Simulation summary

compound  space group  system  functional  remark  result  measured
monoclinic AuCuPd3  C2/c  (001) surface, slab thickness = 8.9 Å  PBEsol  -  surface energy 1.49 J/m^2  -
monoclinic HfS3SeTa  Pm  2D form, number of layers: 3  r2SCAN  -  calculated bandgap energy 0.00 eV  -
tetragonal Al4Cu3La2Zn  P-4m2  neutral Al on the La site, 30-atom cell, chemical potentials of the pure elements  HSE06  doubtful: it includes the strain energy of another functional's geometry  ΔE_f 3.32 eV  -
orthorhombic Al5CoSc3  Amm2  neutral Sc on the Al site (6-fold site), 36-atom cell, chemical potentials of the pure elements  LDA  doubtful: it includes the strain energy of another functional's geometry  ΔE_f 0.68 eV  -
Ba2CoN2  -  film with its surfaces parallel to the (001) planes, slab thickness of about 13 Å, indexed in the ordered cell, N atoms nearest the surface replaced with C  PBEsol  -  E_vac − E_VBM 2.36 eV  -
cubic F6MnTi  Fm-3m  -  r2SCAN  doubtful  harmonic mean of the directional hole effective masses 1.520 mₑ  -
monoclinic GaO4Ta  C2/m  (001) surface, slab thickness = 12.8 Å  HSE06  -  calculated bandgap energy 5.22 eV  bulk GaO4Ta (P2/c): band gap 4.61 eV (powder, diffuse reflectance)
orthorhombic Al3As2Sb  Pmn21  -  r2SCAN+rVV10  doubtful: it includes the strain energy of another functional's geometry  E_f -0.45 eV per atom  -
trigonal NSi3Zr5  P-31m  neutral Zr vacancy defect (17-fold site), 54-atom cell, chemical potentials of the pure elements  PBEsol  -  ΔE_f 4.79 eV  -
CdZn3S3Te  R3m  neutral Zn interstitial, 32-atom cell, from the pure elements  PBEsol  -  ΔE_f 1.76 eV  -
alpha-C3Mg2  -  (100) surface, slab thickness = 10.5 Å  LDA  doubtful: it includes the strain energy of another functional's geometry  surface energy 1.57 J/m^2  -
trigonal Te  P3121  substitutional Sn impurity, 1 out of 27  PET-OMat-S+D3(BJ) (machine-learned potential)  -  substitutional energy -0.21 eV  -